Formula, Space group, Case, Functional, Remark, Result, lab value
MgGeN2, "R-3m, no. 166", "(0001) biaxial strain, ε = +2%", DFT (r2SCAN), -, mean electronic relative permittivity 6.032; long-wavelength refractive index (mean over directions) 2.456; birefringence (extraordinary less ordinary index) -0.244, -
PbI2, "P4_2/mnm, no. 136", -, DFT (PBEsol), -, mean electronic relative permittivity 6.409; long-wavelength refractive index (mean over directions) 2.532, "PbI2 (P-3m1): electronic permittivity 7.2 (single crystal, in the basal plane, 300 K, spectroscopic ellipsometry), refractive index 2.7"
ordered In0.25Ga0.25Al0.5N, "P3m1, no. 156", -, DFT (PBE), doubtful, mean electronic relative permittivity 5.793; long-wavelength refractive index (mean over directions) 2.407, -
GaBNP, "R3m, no. 160", at the lattice parameters of AlBNP, PBE+D3(BJ), doubtful, mean electronic relative permittivity 7.765, -
rock-salt PbTe, "Fm-3m, no. 225", +2.4% axial strain along [001] at fixed cross-section, DFT (PBEsol), doubtful, mean electronic relative permittivity 30.04; long-wavelength refractive index (mean over directions) 5.481, "unstrained PbTe (Fm-3m): electronic permittivity 33 (300 K), refractive index 5.5 (infrared)"
BaPbSn2O6, "I4mm, no. 107", -, DFT (PBEsol), doubtful, mean electronic relative permittivity 5.357; long-wavelength refractive index (mean over directions) 2.314, -
ordered Na0.5Li0.5Cl, "P4/mmm, no. 123", "(001) biaxial strain, ε = -1.5%", DFT (PBE), -, mean electronic relative permittivity 2.687; long-wavelength refractive index (mean over directions) 1.639; birefringence (extraordinary less ordinary index) 0.003, -
cubic perovskite KZnF3, -, "ε_[001] = -0.8%, uniaxial", AM05, -, mean electronic relative permittivity 2.364; long-wavelength refractive index (mean over directions) 1.538; birefringence (extraordinary less ordinary index) -0.001, "unstrained KZnF3 (Pm-3m): electronic permittivity 2.17 (single crystal, infrared reflectivity at room temperature), refractive index 1.53 (at 589 nm)"
cubic BAs, F-43m, -, DFT (PBEsol), -, mean electronic relative permittivity 9.873, -
HfSnS2Se2, "C2, no. 5", -, DFT (PBEsol), doubtful, mean electronic relative permittivity 6.755; long-wavelength refractive index (mean over directions) 2.599, -
ordered AlAs0.5P0.5, "P-4m2, no. 115", "ε_[001] = -3%, uniaxial", PBE+D3(BJ), doubtful, mean electronic relative permittivity 8.700, -
CsCuS2, "Cmcm, no. 63", -, DFT (PBEsol), doubtful, mean electronic relative permittivity 5.672; long-wavelength refractive index (mean over directions) 2.382, -
ordered MoSe1.5Te0.5, "P3m1, no. 156", "(0001) biaxial strain, ε = +1.6%", PBE+D3(BJ), doubtful, mean electronic relative permittivity 15.75; long-wavelength refractive index (mean over directions) 3.969, -
wurtzite MgO, P63mc, +2% biaxial strain in the (10-10) plane, PBE+D3(BJ), -, mean electronic relative permittivity 3.035, "unstrained MgO (rocksalt, Fm-3m): electronic permittivity 2.94"
Tl3AsSe2S, "Cm, no. 8", "ε_[001] = -0.8%, uniaxial", DFT (PBE), doubtful, mean electronic relative permittivity 9.632; long-wavelength refractive index (mean over directions) 3.103, -
ordered InCl0.5I0.5, "P4/mmm, no. 123", -, DFT (r2SCAN), doubtful, mean electronic relative permittivity 6.168; long-wavelength refractive index (mean over directions) 2.483, -
HfSiC2, P63mc, +1.6% biaxial strain in the (0001) plane, DFT (PBEsol), doubtful, mean electronic relative permittivity 12.35, -
ZrS2, "P-3m1, no. 164", -, DFT (PBEsol), -, mean electronic relative permittivity 10.55, "electronic permittivity 9.23 (CdI2 type, in the basal plane, 298 K, infrared reflectance)"
Li3LaPAs, "P3m1, no. 156", -, DFT (PBE), doubtful, mean electronic relative permittivity 12.46; long-wavelength refractive index (mean over directions) 3.529, -
SnCdS2, Cm, on the lattice of SnZnS2, PBE+D3(BJ), doubtful, mean electronic relative permittivity 11.31; long-wavelength refractive index (mean over directions) 3.363, -
antiferrodistortive SrTiO3, -, -, DFT (PBE), -, mean electronic relative permittivity 6.348; long-wavelength refractive index (mean over directions) 2.519, "SrTiO3 (Pm-3m): electronic permittivity 6.2 (square of refractive index); SrTiO3 (cubic, Pm-3m): refractive index 2.409 (at 589 nm, synthetic)"
ordered W0.5Mo0.5SSe, "P-6m2, no. 187", "(0001) in-plane biaxial strain of +1%, no out-of-plane cell relaxation", PBE+D3(BJ), doubtful, mean electronic relative permittivity 13.05, -
ordered LiTa0.5Nb0.5O3, "R3, no. 146", at a pressure of 4 GPa, DFT (LDA), -, mean electronic relative permittivity 5.404; long-wavelength refractive index (mean over directions) 2.325; birefringence (extraordinary less ordinary index) 0.011, -
Ga2BP3, "Imm2, no. 44", "(001) biaxial strain, ε = +3%", DFT (PBEsol), doubtful, mean electronic relative permittivity 11.12; long-wavelength refractive index (mean over directions) 3.334, -